{"formula": "Pb2AsTaO6", "sg": "Amm2", "xc": "DFT-PBEsol", "electron band mass [m₀]": 0.42}
{"formula": "InSc₂AlSe₆", "sg": "R3", "xc": "MACE-MPA-0 (machine-learned potential)", "Voigt–Reuss–Hill shear modulus [GPa]": 22.94, "VRH Young's modulus [GPa]": 61.10, "second-order elastic constant C11 [GPa]": 94.35, "second-order elastic constant C12 [GPa]": 48.67, "second-order elastic constant C13 [GPa]": 42.47, "second-order elastic constant C33 [GPa]": 89.89}
{"formula": "Li₆S₂HI", "sg": "C2", "case": "(001) plane strained biaxially by +3%, remaining dimensions unchanged", "xc": "HSE06@PBE", "calculated smallest direct gap [eV]": 4.669}
{"formula": "HfTa₃C₄", "sg": "C2/m", "case": "(100)-plane biaxial strain: +2%", "xc": "DFT-r2SCAN", "a [Å]": 10.45, "lattice constant b [Å]": 3.248, "unit-cell parameter c [Å]": 5.623, "mass density [g/cc]": 13.62, "average distance from each atom to its closest neighbor [Å]": 2.254, "smallest first-neighbour distance of tantalum [Å]": 2.239}
{"formula": "Mg₁₄AlSb", "sg": "P-6m2", "xc": "DFT-PBE", "cell volume per atom [Å3/atom]": 22}
{"formula": "LaCrZnAl₃", "sg": "Pmma", "xc": "DFT-PBE", "highest spin moment of any atom [μ_B]": 2.200}
{"formula": "AlB2-type VB2", "sg": "P6/mmm", "measured": "volume = 7.93 Å³/atom (295 K, diffraction)", "xc": "DFT-PBEsol", "cell volume per atom [Å3/atom]": 8}
{"formula": "AgCu₄Al₅", "sg": "C2/m", "xc": "DFT-PBE", "cell volume per atom [Å3/atom]": 15}